C2H8I3NSn (Pna21): theory against experiment

### Volume
| source | value | notes |
|---|---|---|
| r2SCAN+rVV10 | 16.91 Å³/atom | calculated |
| lab | 17.76 Å³/atom | diffraction |